DFT results

| formula | space group | measured | functional | remark | result |
|---|---|---|---|---|---|
| α-AgGaO2 | R-3m | - | r²SCAN+rVV10 | - | shear modulus of elasticity 47 GPa; Young's modulus (Y) 130 GPa |
| Ti$_{6}$GeSb | No. 200 | - | r2SCAN meta-GGA | - | maximum local moment m$_{max}$ 0.60 μ_B; volume magnetization μ$_{0M}$ 0.46 T; absolute spin polarisation at the Fermi level 5 %; energy by which FM order is favored over the best competing order 5 meV per magnetic atom |
| SrLu$_{2}$BeO$_{5}$ | No. 140 | - | HSE06 hybrid DFT | - | computed bandgap energy 6.2 eV |
| copper iron disulfide (CuFeS$_{2}$) | No. 1 | CuFeS2 (I-42d): density 4.2 g/cm³ | r2SCAN meta-GGA | - | crystal density 4.22 g/cc; decomposition energy ΔE$_{d}$ (compound minus competing phases) 29 meV/atom; cohesive energy per atom 4.13 eV per atom; Fermi-level density of states 0.19 per eV per atom |
| Sr$_{3}$CdO$_{4}$ | No. 166 | - | r²SCAN+rVV10 | - | atomic volume 16 A^3/atom |
| La$_{2}$AgHg$_{3}$ | No. 191 | - | r2SCAN meta-GGA | - | atomic volume 26 A^3/atom |
| RbScTi$_{2}$O$_{6}$ | No. 63 | - | r2SCAN meta-GGA | - | crystal density 3.70 g/cc; cohesive energy per atom 6.39 eV per atom |
| FeNbI$_{6}$ | No. 162 | - | r²SCAN+U+rVV10 | the magnetic order is undecided | net magnetization 0.0 μB/atom |
| CsVO3 | Pm-3m | CsVO3 (Pbcm): volume 19.11 Å³/atom (diffraction) | r²SCAN+rVV10 | - | atomic volume 12 A^3/atom |
| Li$_{2}$Ba | No. 74 | - | r2SCAN meta-GGA | - | computed bandgap energy 0.0 eV |
| Ca$_{2}$VBr$_{3}$Cl$_{3}$ | No. 10 | - | DFT (PBE) | - | atomic volume 33 A^3/atom |
| dilanthanum tritelluride (La$_{2}$Te$_{3}$) | No. 167 | La2Te3 (I-43d): formation enthalpy -784.9 kJ/mol | r²SCAN+rVV10 | - | formation energy per atom -1.8 eV per atom |